First-principles data

Formula	Symmetry	System	measured	Functional	Volume [Å³/atom]
Sc3Hf2N5	I4/mmm	-	-	r²SCAN+rVV10	11.3
normal spinel magnesium orthotitanate	Fd-3m	-	-	r2SCAN	10.5
CuNbSe2	Pnnm	-	-	r²SCAN+rVV10	18.5
Ni2TiGe	P63/mmc	-	-	r2SCAN	12.9
CaCu3Pt4O12	Im-3	-	volume = 10.50 Å³/atom (diffraction)	r2SCAN	10.6
Hf3Tl2C2	R-3m	-	-	r2SCAN	17.6
NaCa4AlSn3Te4O24	P312	-	-	r²SCAN+rVV10	12.9
Sn2GeS3	Pnma	-	-	r²SCAN+rVV10	23.4
HfZrNi6	Fm-3m	-	-	PBEsol	12.6
Cs2Ca2HfTa2O10	P21/c	-	-	r2SCAN	15.0
Sr4Bi2Te	I-42d	-	-	r²SCANh	36.9
Cs2BaSiO4	C2/m	-	-	LDA	19.2
CuZn7Co15ThS32	R3m	-	-	r2SCAN	16.1
PbBiCu3O4	P2/c	-	-	HSE06	16.8
calcium gallate	Pna21	-	volume = 12.69 Å³/atom (diffraction)	r2SCAN	13.0
Zr5Ti7O24	Pc	-	-	r2SCAN	10.7
RbSi6C6H12I	P21/m	-	-	r2SCAN	14.0
NbMn	Pm-3m	-	-	r2SCAN	14.2
Sc5Te8	C2/m	-	-	r²SCAN+rVV10	30.1
LiLaPd6B	F-43m	-	-	PBEsol	15.3
PbCu6MnW8O32	P1	-	-	r²SCAN+U	11.7
Na3Ta7O19	P63/m	no spin	-	r2SCAN	11.9
LiAgZnSiO4	I-4	-	-	r2SCAN	11.4
potassium tetrachromate	P21/c	-	K2Cr4O13 (Pc): volume = 15.71 Å³/atom (173 K, diffraction)	r2SCAN	15.8